In experiments on BaAg2GeS4 (I-42m), the band gap is 2.02 eV (powder, UV-Vis-NIR diffuse reflectance). At the DD-r2SCANH with spin-orbit coupling level, BaAg2GeS4 (space group I222, orthorhombic) shows a calculated bandgap energy of 2.05 eV. At the PBEsol level, Ta4GeC3 (space group P63/mmc, hexagonal) shows an E_f of -0.62 eV per atom.